Cs₄Ge(P₂Se₆)₂ in Pca2₁ by GGA-PBEsol (remark: it relaxed far from the starting structure) -> volume 32 Å³ per atom [measured: volume = 32.01 Å³/atom (293 K, diffraction)]
spinel ZnGa₂O₄ by HSE06+D3 -> lattice constant a 8.281 Å [measured: a = 8.37 Å (spinel)]
tetragonal WSi2 in I4/mmm by SCAN -> lattice constant a 3.198 Å, lattice constant c 7.804 Å [measured: a = 3.212, c = 7.835 Å (MoSi2 type)]
CeRhIn₅ in P4/mmm by LAK -> energy of formation -0.6 eV per atom